Calculated properties

At the DFT-r2SCAN level, Cu2FeSnS4 (Fmm2) shows a largest single-site spin moment (m_max) of 3.231 μB.
According to DFT-PBE, CoF2 (P42/mnm) has a largest single-site spin moment (m_max) of 2.802 μB. Measurements on CoF2 (P42/mnm) find an ordered moment of 2.57 μB (rutile, powder, for Co, neutron diffraction).
According to DFT-PBE, CrVO4-type PVO4 (Cmcm) (remark: not the ground state) has a largest single-site spin moment (m_max) of 1.832 μB. Measurements on PVO4 (Cmcm) find an ordered moment of 0.8 μB (for V, at 2 K, by neutron diffraction, on a powder).
According to DFT (LDA), WHfMoReSe8 (Pmm2) (remark: doubtful) has a largest single-site spin moment (m_max) of 0.002 μB.
According to DFT-PBE, NiAs-type MnSe has a largest single-site spin moment (m_max) of 4.052 μB.
At the PBEsol+U level, perovskite RbMnF3 (remark: not the ground state) shows a largest single-site spin moment (m_max) of 4.530 μB.
According to DFT-PBEsol, Ni2SiO4 spinel has a largest single-site spin moment (m_max) of 1.552 μB. Experimentally, Ni2SiO4 (Pnma) has an ordered moment of 2.03 μB (for Ni, 2 K, neutron powder diffraction).
At the HSE03 level, beta-Mn2V2O7 (C2/m) shows a largest single-site spin moment (m_max) of 4.484 μB. When Mn2V2O7 (alpha, triclinic, P-1) is measured, the ordered moment is 5.19 μB (single crystal, for Mn, 4 K, single-crystal neutron diffraction refinement).
According to DFT-PBE, TiVW2O10 (Pmm2) has a largest single-site spin moment (m_max) of 0.422 μB.
According to DFT-PBEsol, Ta-site Mo (site 1 of 3) in ordered Ta0.75Nb0.25NO (Cm) (1 in 12) (remark: doubtful: differences from other cells or methods may come from unequal k-meshes, smearings or other settings) has a largest single-site spin moment (m_max) of 0.361 μB.
According to RPBE, LiCrSSe (R3m) has a largest single-site spin moment (m_max) of 2.973 μB.
According to r²SCAN+rVV10, NiSb2O4 (P42/mbc) (remark: not the ground state) has a largest single-site spin moment (m_max) of 1.642 μB.
According to DFT-HSE06, Ge4ZrNbTi2O16 (I222) has a largest single-site spin moment (m_max) of 0.219 μB.
According to DFT-PBEsol, MnTiO3-II has a largest single-site spin moment (m_max) of 3.763 μB. In the lab, MnTiO3 (R3c) shows an ordered moment of 3.9 μB (for Mn, at 2 K, by neutron diffraction).
According to LDA (VWN)+U, a two-dimensional crystal of PbMnCl2I2 (P2/m) (2 layers) has a largest single-site spin moment (m_max) of 4.609 μB.
At the LDA+U level, Ba2CoMnO5 (P4/mmm) shows a largest single-site spin moment (m_max) of 3.942 μB.
At the DFT (LDA) level, a neutral Ga vacancy (3-fold site) in Ga2CS (R3m) (28-atom cell) shows a largest single-site spin moment (m_max) of 0.099 μB.
At the DFT-PBEsol level, a slab model of the (001) surface of NiO (about 10 Å thick, with Cu for the outermost Ni) (remark: doubtful) shows a largest single-site spin moment (m_max) of 1.013 μB.
According to DFT (LDA), CrF3 (R-3c) has a largest single-site spin moment (m_max) of 2.372 μB. In experiments on it, the ordered moment is 3 μB (rhombohedral VF3 type, for Cr, neutron diffraction).
According to DFT-PBEsol, the (100) facet of CrSnO4 (Cmmm) (13.0 Å film) has a largest single-site spin moment (m_max) of 2.145 μB.
At the DFT (LDA) level, a two-dimensional crystal of ordered Ge0.5Si0.5CrTe3 (R3) (2 layers) shows a largest single-site spin moment (m_max) of 2.737 μB.
According to DFT-r2SCAN, the (100) facet of TiVO4 (I-4m2) (5.6 Å film) has a largest single-site spin moment (m_max) of 0.791 μB.
According to PW91, Hf-site Sc in Li2HfWO6 (R3) (1 in 4) has a largest single-site spin moment (m_max) of 0.138 μB.
At the PBEsol+U level, the (0001) facet of ilmenite NiTiO3 (4.6 Å film) shows a largest single-site spin moment (m_max) of 1.692 μB.
At the RPBE level, NaLi5MnCl8 (Immm) shows a largest single-site spin moment (m_max) of 4.357 μB.
According to DFT-PBEsol, a neutral Ge vacancy (site 4 of 4) in Ge2SiN4 (Pm) (28-atom cell) has a largest single-site spin moment (m_max) of 0.712 μB.
At the DFT-HSE06 level, a sheet of SnGeCr2Te6 shows a largest single-site spin moment (m_max) of 3.384 μB.
According to DFT-PBEsol, Nb substituting for Zr in ZrO2 (P42/nmc) (under -0.5% of biaxial strain in the (001) plane, 12.5% Nb) (remark: doubtful) has a largest single-site spin moment (m_max) of 0.709 μB.
According to PW91, Cr2O3 (R-3c) has a largest single-site spin moment (m_max) of 2.573 μB. In the lab, it shows an ordered moment of 2.76 μB (corundum, for Cr, extrapolated to 0 K).
At the DFT-PBEsol level, FePO3 (R3m) shows a largest single-site spin moment (m_max) of 3.734 μB.
According to DFT (LDA), a two-dimensional crystal of TiFeCl6 (R3) (1 layer) has a largest single-site spin moment (m_max) of 3.536 μB.
According to DFT-r2SCAN, CaFeP2O7 (P-1) has a largest single-site spin moment (m_max) of 3.467 μB.